DFT results

When IrPdPt in P4/nmm is calculated with r2SCAN+rVV10 (remark: the magnetic order is undecided), the largest atomic magnetic moment is 0.35 μB, the μ0M is 0.11 T, the magnitude of the spin polarisation of the Fermi-level density of states is 24 % and the energy of the lowest non-ferromagnetic order relative to the ferromagnetic state is 0.0 meV per magnetic atom. We ran DFT-r2SCAN on Fe3Zn in Pm-3m and found that its largest atomic magnetic moment is 2.74 μB, its μ0M is 1.88 T, its magnitude of the spin polarisation of the Fermi-level density of states is 75 % and its energy of the lowest non-ferromagnetic order relative to the ferromagnetic state is 133 meV per magnetic atom. When Ni2(SeO3)F2 in Pnma is calculated with r2SCAN+U, the largest atomic magnetic moment is 1.73 μB, the μ0M is 0.00 T and the energy of the lowest non-ferromagnetic order relative to the ferromagnetic state is -10 meV per magnetic atom. When PtCr2Se6 in P-31m is calculated with r2SCAN+rVV10, the largest atomic magnetic moment is 2.72 μB, the μ0M is 0.31 T, the magnitude of the spin polarisation of the Fermi-level density of states is 32 % and the energy of the lowest non-ferromagnetic order relative to the ferromagnetic state is 7 meV per magnetic atom. We ran DFT-r2SCAN on Co2Pt in Pnma and found that its largest atomic magnetic moment is 2.14 μB, its μ0M is 1.32 T, its magnitude of the spin polarisation of the Fermi-level density of states is 71 % and its energy of the lowest non-ferromagnetic order relative to the ferromagnetic state is 123 meV per magnetic atom. When K6MnZrTiO4F8 in C2/m is calculated with r2SCAN+rVV10, the largest atomic magnetic moment is 4.14 μB, the μ0M is 0.00 T and the energy of the lowest non-ferromagnetic order relative to the ferromagnetic state is -40 meV per magnetic atom. When NbMoZn4Ga2 in P4/mmm is calculated with DFT-r2SCAN (remark: the magnetic order is undecided), the largest atomic magnetic moment is 0.56 μB, the μ0M is 0.06 T, the magnitude of the spin polarisation of the Fermi-level density of states is 55 % and the energy of the lowest non-ferromagnetic order relative to the ferromagnetic state is 1.1 meV per magnetic atom. When Zr2TiAu4 in I4/mmm is calculated with DFT-r2SCAN, the largest atomic magnetic moment is 0.54 μB, the μ0M is 0.06 T, the magnitude of the spin polarisation of the Fermi-level density of states is 10 % and the energy of the lowest non-ferromagnetic order relative to the ferromagnetic state is 4 meV per magnetic atom. Experimentally, FeVO3 (phase not stated) has a saturation moment per atom of 0.03 μB (4.2 K, at 11 kG, weak net moment, vibrating coil magnetometer). When FeVO3 in R3c is calculated with r2SCAN+U, the largest atomic magnetic moment is 3.86 μB, the μ0M is 0.00 T and the energy of the lowest non-ferromagnetic order relative to the ferromagnetic state is -165 meV per magnetic atom. We ran r2SCAN+U on LiMnF3 in P-3c1 (remark: the magnetic order is undecided) and found that its largest atomic magnetic moment is 4.21 μB, its μ0M is 0.00 T and its energy of the lowest non-ferromagnetic order relative to the ferromagnetic state is -2.6 meV per magnetic atom. Experimentally, ZrFe2 (Fd-3m) has an ordered moment of 2.11 μB (single crystal, for Fe, 4.2 K, polarized and unpolarized neutron diffraction) and a saturation moment per atom of 1.07 μB (C15). When cubic Laves phase ZrFe2 is calculated with DFT-r2SCAN, the largest atomic magnetic moment is 2.52 μB, the μ0M is 0.93 T, the magnitude of the spin polarisation of the Fermi-level density of states is 10 % and the energy of the lowest non-ferromagnetic order relative to the ferromagnetic state is 152 meV per magnetic atom. When Ti4Be5Si3 in Amm2 is calculated with DFT-r2SCAN (remark: the magnetic order is undecided), the largest atomic magnetic moment is 0.30 μB, the μ0M is 0.11 T, the magnitude of the spin polarisation of the Fermi-level density of states is 14 % and the energy of the lowest non-ferromagnetic order relative to the ferromagnetic state is 0.0 meV per magnetic atom. We ran r2SCAN+U on NaMnInF6 in P42nm (remark: the magnetic order is undecided) and found that its largest atomic magnetic moment is 4.27 μB, its μ0M is 0.00 T and its energy of the lowest non-ferromagnetic order relative to the ferromagnetic state is 0.0 meV per magnetic atom. When UCrC2 in Pnma is calculated with DFT-r2SCAN, the largest atomic magnetic moment is 1.49 μB, the μ0M is 0.00 T, the magnitude of the spin polarisation of the Fermi-level density of states is 0.00 % and the energy of the lowest non-ferromagnetic order relative to the ferromagnetic state is -56 meV per magnetic atom. As measured, Co0.25Ni0.75 (alloy, fcc, Fm-3m) has a saturation moment per atom of 0.876 μB (298 K). As measured, CoNi3 (Fm-3m) has an ordered moment of 1.9 μB (for Co, neutron diffraction). We ran OFR2 on CoNi3 in P63/mmc and found that its largest atomic magnetic moment is 1.87 μB, its μ0M is 1.06 T, its magnitude of the spin polarisation of the Fermi-level density of states is 80 % and its energy of the lowest non-ferromagnetic order relative to the ferromagnetic state is 61 meV per magnetic atom. When Sr2Ga in Pnma is calculated with DFT-r2SCAN, the largest atomic magnetic moment is 0.11 μB, the μ0M is 0.00 T, the magnitude of the spin polarisation of the Fermi-level density of states is 0.00 % and the energy of the lowest non-ferromagnetic order relative to the ferromagnetic state is -10 meV per magnetic atom.